DFT results

| formula | method | lattice parameter a [Å] | lattice parameter b [Å] | c [Å] | experiment |
|---|---|---|---|---|---|
| columbite MnNb2O6 | HSE06 | 14.447 | 5.785 | 5.066 | a = 14.424, b = 5.761, c = 5.084 Å (diffraction, on the paper's own axes) |